Computed values

2H-MoTe2 [P63/mmc], +2.25% [1-100] uniaxial strain, lateral dimensions fixed by DFT-HSE06 → computed smallest direct gap 1.297 eV; vs expt.: unstrained MoTe2 (P63/mmc): smallest direct gap 1.03 eV (room-temperature photoluminescence)
IrPt2Ag [Pmmm] by vdW-DF-cx → density of states within about 0.2 eV of the Fermi level 1.245 states/eV per atom, mean Fermi velocity 2.647 10⁵ m/s, shear modulus (Hill average) 81.20 GPa, Young's modulus (Hill average) 218.8 GPa, Poisson's ratio (Hill average) 0.347, longitudinal speed of sound in a polycrystal 4.298 km/s
InGaSbP [P4/nmm] by BLYP → computed band gap 0.0 eV
Ga2Al2PAs3 [Fmm2] by MS2 → computed band gap 1.6 eV
anatase TiO2 [I41/amd], +1.5% [100] uniaxial strain, lateral dimensions fixed by DFT-HSE06 → computed band gap 3.6 eV; vs expt.: unstrained TiO2 (anatase, I41/amd): band gap 3.2 eV (bulk value)
BaAl2Si2 [P-3m1] by DFT-PBEsol (remark: without LO-TO splitting) → highest zone-center phonon frequency 358 cm-1
RbZn2BO3Cl2 [R32] by G0W0+BSE → binding energy of the lowest direct exciton 1.106 eV, energy of the lowest bright exciton 5.802 eV, refractive index at 589 nm with excitons 1.610
ScZn2 [P6/mmm] by DFT-PBEsol → formation energy -0.4 eV/atom
C3Si5Ge8 [R3m] by DFT-PBEsol → elastic constant C33 231.9 GPa, elastic constant C44 58.33 GPa, Poisson's ratio (Hill average) 0.238, Vickers hardness (empirical estimate) 9.075 GPa, longitudinal speed of sound in a polycrystal 6.283 km/s, transverse speed of sound in a polycrystal 3.683 km/s
AcLuSe3 [Cmcm] by MACE-MPA-0 (machine-learned potential) → lowest optical phonon at the zone centre (negative if imaginary) 44.46 cm⁻¹
SrLa2TiO6 [R-3] by evGW0@r²SCAN → computed band gap 5.6 eV
ZrTe2 [Fd-3m], fixed TiTe2 cell by LDA (VWN) → density of states within about 0.4 eV of the Fermi level 0.327 states/eV per atom